First-principles data

With SevenNet-0 (machine-learned potential), we obtain for CSi2O6 in C222 (remark: without LO-TO splitting) a maximum zone-center phonon frequency (no LO-TO splitting) of 1222 cm-1.
Calculations on hexagonal close-packed titanium with RPBE (remark: without LO-TO splitting) yield a maximum zone-center phonon frequency (no LO-TO splitting) of 174 cm-1.
With DFT (PBEsol), we obtain for cadmium thiogallate (CdGa2S4) (remark: without LO-TO splitting) a maximum zone-center phonon frequency (no LO-TO splitting) of 359 cm-1. In the lab, CdGa2S4 (I-4) shows a highest zone-centre phonon of 367 cm⁻¹ (infrared reflectivity).
With GFN1-xTB (tight binding), we obtain for orthorhombic ordered Si0.5Ge0.5 in Pmna, No. 53 (-2% biaxial strain in the (001) plane) (remark: without LO-TO splitting) a maximum zone-center phonon frequency (no LO-TO splitting) of 454 cm-1. In the lab, Si0.5Ge0.5 (diamond-type random alloy, Fd-3m) shows a highest zone-centre phonon of 490 cm⁻¹ (film, 300 K, Raman scattering).